We ran r2SCAN on uranium borocarbide (UBC) (space group Cmcm, #63) (ε_biax = +1.6% in the (001) plane) and found that its lattice constant a is 3.677 Å, its b-axis length is 12.10 Å, its cell parameter along the c axis is 3.248 Å, its ρ is 11.99 g/cm³, its mean nearest-neighbour distance is 1.850 Å and its distance from boron to the closest atom in its first coordination shell is 1.587 Å. In the lab, UBC (Cmcm) shows a = 3.59, b = 11.978, c = 3.347 Å (X-ray diffraction, on the paper's own axes).

When InWN3 (space group Pmc21, #26) is calculated with PBEsol, the lattice constant a is 3.570 Å, the b-axis length is 6.077 Å, the cell parameter along the c axis is 5.680 Å, the ρ is 9.182 g/cm³, the mean nearest-neighbour distance is 1.943 Å and the distance from nitrogen to the closest atom in its first coordination shell is 1.842 Å.

We ran PBEsol on B20 manganese monosilicide and found that its lattice constant a is 4.484 Å, its ρ is 6.119 g/cm³, its mean nearest-neighbour distance is 2.267 Å, its distance from silicon to the closest atom in its first coordination shell is 2.267 Å and its maximum first-shell bond length around silicon is 2.771 Å. When MnSi (P213) is measured, a = 4.557 Å (cubic) and the density is 5.9 g/cm³ (288 K).

When Ir3CuAl6 (space group P3m1, #156) (ε_biax = -2% in the (0001) plane) is calculated with r2SCAN, the lattice constant a is 4.080 Å, the cell parameter along the c axis is 10.40 Å, the ρ is 8.884 g/cm³, the mean nearest-neighbour distance is 2.484 Å, the distance from aluminum to the closest atom in its first coordination shell is 2.418 Å and the maximum first-shell bond length around aluminum is 3.106 Å.

We ran r2SCAN on Mg6Si2NF (space group Fm-3m, #225) (ε_biax = -0.8% in the (111) plane) and found that its lattice constant a is 8.489 Å, its ρ is 2.552 g/cm³, its mean nearest-neighbour distance is 2.253 Å, its distance from silicon to the closest atom in its first coordination shell is 2.990 Å, its maximum first-shell bond length around silicon is 3.016 Å and its relative change in the (111) interplanar spacing is 0.427 %.

We ran PBEsol on CoPt2 (space group I4/mmm) (+1% biaxial strain in the (001) plane) and found that its lattice constant a is 2.718 Å, its cell parameter along the c axis is 11.16 Å, its ρ is 18.08 g/cm³, its mean nearest-neighbour distance is 2.601 Å, its distance from cobalt to the closest atom in its first coordination shell is 2.601 Å and its maximum first-shell bond length around cobalt is 2.718 Å.

We ran HSE06 on magnesium metavanadate (MgV2O6) (space group P-31m, #162) and found that its lattice constant a is 4.817 Å, its cell parameter along the c axis is 4.519 Å, its ρ is 4.062 g/cm³ and its mean nearest-neighbour distance is 1.882 Å.

We ran r2SCAN on Ag9Al5Ga (space group R3, #146) and found that its lattice constant a is 7.608 Å, its cell parameter along the c axis is 16.14 Å, its ρ is 7.238 g/cm³ and its mean nearest-neighbour distance is 2.647 Å.